{"compound": "HoAs", "space_group": "Fm-3m", "method": "MS2", "remark": "doubtful: the cell isn't fully relaxed", "density of states within about 0.2 eV of the Fermi level [states/eV per atom]": 2.440, "mean Fermi velocity [10⁵ m/s]": 1.280, "spin polarisation near the Fermi level [%]": -89.48, "largest spin moment on one atom [μB]": 3.632}
{"compound": "fct PtCo", "experimental value": "ordered moment = 1.7 μB (for Co, on a powder)", "method": "PBE", "density of states within about 0.2 eV of the Fermi level [states/eV per atom]": 1.129, "mean Fermi velocity [10⁵ m/s]": 3.782, "spin polarisation near the Fermi level [%]": -64.63, "largest spin moment on one atom [μB]": 1.886, "Drude plasma energy (mean over directions) [eV]": 6.835, "Drude plasma energy (in the basal plane) [eV]": 7.062}
{"compound": "NiPtFeMo", "space_group": "P4mm, no. 99", "method": "PBEsol", "density of states within about 0.2 eV of the Fermi level [states/eV per atom]": 0.851, "mean Fermi velocity [10⁵ m/s]": 3.128, "spin polarisation near the Fermi level [%]": -31.98, "largest spin moment on one atom [μB]": 2.785}
{"compound": "Ge2Ga2Te5", "space_group": "P-3m1, no. 164", "method": "MS2", "density of states within about 0.2 eV of the Fermi level [states/eV per atom]": 0.362}
{"compound": "Ca3Hf3Pb2C2", "space_group": "P-4m2", "system": "on the lattice of Ca3Hf3Sn2C2", "method": "r2SCAN", "density of states within about 0.2 eV of the Fermi level [states/eV per atom]": 0.505}
{"compound": "MoTaZr2C4", "space_group": "C2/m, no. 12", "system": "+3% (100) biaxial strain, out-of-plane dimension fixed", "method": "r2SCAN", "density of states within about 0.2 eV of the Fermi level [states/eV per atom]": 0.377, "energy relative to the unstrained cell [meV/atom]": 41.73, "mean in-plane stress, positive in tension [GPa]": 17.79}
{"compound": "VHf7", "space_group": "P-6m2, no. 187", "system": "ε_biax = +2% in the (0001) plane", "method": "LDA", "remark": "doubtful: the average over energy may be far from the value at the Fermi level itself, and can even change the other way", "density of states within about 0.2 eV of the Fermi level [states/eV per atom]": 1.198}
{"compound": "IrCu5", "space_group": "R-3m", "method": "r2SCAN+rVV10", "density of states within about 0.2 eV of the Fermi level [states/eV per atom]": 0.559}